crystal	symmetry	theory	bulk modulus [GPa]	experiment
3C-SiC	No. 216	DFT (PBE)	213	bulk modulus 221 GPa (zinc-blende (B3, 3C), powder, 300 K, in situ synchrotron XRD)
ZrVN2	Pmmm	SevenNet-0 (machine-learned potential)	307	-